Calculated properties

With PET-OMat-S (machine-learned potential), we obtain for TaNi$_2$As$_2$ (#164) a bulk modulus K of 153 GPa. With r²SCAN, we obtain for CdGa$_2$SnAs$_4$ (#121) a density ρ of 5.468 g/cm3, a mean nearest-neighbor separation of 2.516 Å, an a of 5.877 Å, a c-axis lattice parameter of 11.78 Å and an average distance from Ga to its 4 nearest neighbors of 2.484 Å. With PET-OMat-S+D3(BJ) (machine-learned potential), we obtain for NbOCl2Br (C2/m) a volume per atom of 24.2 A^3/atom. Calculations on Nb$_2$VCu$_2$ (#69) with GGA-PBEsol (remark: doubtful: it relaxed to a cell whose proportions differ from the given one's by over 8%) yield a calculated E$_g$ of 0.00 eV. Calculations on TiW$_3$N$_4$ (#187) with r2SCAN-L yield a calculated E$_g$ of 0.00 eV. With PET-OMat-S (machine-learned potential), we obtain for Ga$_5$N$_2$P$_2$Sb (#160) a Voigt–Reuss–Hill shear modulus of 35.52 GPa, a Hill-averaged Young's modulus of 91.98 GPa, an elastic stiffness constant C$_{11}$ of 119.4 GPa, an elastic stiffness constant C$_{12}$ of 45.92 GPa, an elastic stiffness constant C$_{13}$ of 48.66 GPa and an elastic stiffness constant C$_{33}$ of 150.8 GPa. Measurements on unstrained SiO2 (P3221) find a volume of 12.56 Å³/atom (diffraction). With r²SCAN, we obtain for β-cristobalite SiO2 (I-42d) (+1% uniaxial strain along [110]) a volume per atom of 15.2 A^3/atom. With MACE-MPA-0 (machine-learned potential), we obtain for Rb$_4$HClBr$_2$ (#10) a lowest optical-branch frequency at the BZ center (negative for an imaginary mode) of 34.96 cm^-1. When KH2N (P21/m) is measured, the formation enthalpy is -129 kJ/mol (298 K). Calculations on KH$_2$N (#11) with HSE (remark: doubtful: it includes the strain energy of another functional's geometry) yield an enthalpy of formation of -0.36 eV per atom. Calculations on LuCuAl (#186) (on the lattice of LuCuSn) with LDA yield a mean density of states in a window of roughly ±0.2 eV centred on E$_F$ of 0.622 states/eV per atom. Calculations on Y$_3$AlO (#221) with MACE-MPA-0 (machine-learned potential) yield an enthalpy of formation of -1.43 eV per atom. Calculations on ReNi$_8$ (#139) with MACE-MPA-0 (machine-learned potential) yield a bulk modulus K of 230 GPa. Calculations on NaAlZrO$_4$ (#82) with MACE-MPA-0 (machine-learned potential) yield an elastic stiffness constant C$_{44}$ of 24.94 GPa, a Poisson's ratio (Voigt–Reuss–Hill average) of 0.272, a longitudinal wave speed c$_L$ in a polycrystal of 4.932 km s⁻¹, a transverse sound velocity v$_t$ of the polycrystalline aggregate of 2.758 km s⁻¹ and a θ$_D$ from the mean sound velocity of 354.3 K. With EAM (force field), we obtain for Ti$_2$Co$_2$Cu (#71) a lowest optical-branch frequency at the BZ center (negative for an imaginary mode) of -65.22 cm^-1. With r2SCAN+D3(BJ), we obtain for lanthanum oxyiodide (#129) (remark: doubtful: two programs disagree under rev-vdW-DF2) a c-axis lattice thermal conductivity at room temperature of 1.128 W/m-K. With GGA-PBEsol, we obtain for NaAgCdS$_2$ (#156) a bulk modulus K of 38 GPa. Calculations on ordered W$_{0.25}$Mo$_{0.75}$S$_{0.25}$Se$_{1.75}$ (#156) (at 6 GPa) with EV93 yield a calculated smallest valence-to-conduction band gap at the same k-point of 0.995 eV. With HSE, we obtain for Ti$_2$PdIn (#123) a calculated E$_g$ of 0.00 eV. With GGA-PBEsol, we obtain for TaNb$_2$CN$_2$ (#38) an enthalpy of formation of -1.00 eV per atom. Calculations on NaAl2BiO6 (R3) with GGA-PBEsol yield a lowest optical-branch frequency at the BZ center (negative for an imaginary mode) of 166.6 cm^-1. With GGA-PBEsol, we obtain for AuRhO$_2$ (#194) a volume per atom of 12.5 A^3/atom. With GGA-PBEsol, we obtain for Sn2SiGe2 (Cm) a lowest optical-branch frequency at the BZ center (negative for an imaginary mode) of 36.12 cm^-1. Calculations on CaIr$_2$Al$_3$ (#123) with HISS (remark: without LO-TO splitting) yield a top zone-centre optical mode of 435 cm^-1. Calculations on isoferroplatinum (FePt$_3$) (+1.6% biaxial strain in the (001) plane, other dimensions held) with GGA-PBEsol (remark: not the ground state; without LO-TO splitting) yield a top zone-centre optical mode of 179 cm^-1. With HSE, we obtain for KIrS2 (R-3m) a calculated E$_g$ of 2.33 eV. With rVV10, we obtain for AlAsGeSe (#156) a m$_e$* of 0.11 m_0. With GGA-PBEsol, we obtain for Al4N3P (Cm) a transverse sound velocity v$_t$ of the polycrystalline aggregate of 5.091 km s⁻¹ and a θ$_D$ from the mean sound velocity of 725.8 K. With r²SCAN, we obtain for TiTaNbC3 (P4mm) (on the lattice of VTaNbC3) a mean nearest-neighbor separation of 2.151 Å and a ⟨d$_{NN}$⟩ (Ti site, 6-fold coordination) of 2.177 Å. Calculations on Y$_3$GaSe$_2$ (#71) with optB88-vdW yield a mean density of states in a window of roughly ±0.2 eV centred on E$_F$ of 0.241 states/eV per atom. Calculations on Pr$_2$Zr$_2$O$_5$S$_2$ (#139) with GGA-PBEsol yield an enthalpy of formation of -3.10 eV per atom. With TPSS, we obtain for Ba2NbSnO6 (Fm-3m) a volume per atom of 15.1 A^3/atom. With r2SCAN-L, we obtain for CuPt (#123) a volume per atom of 13.8 A^3/atom.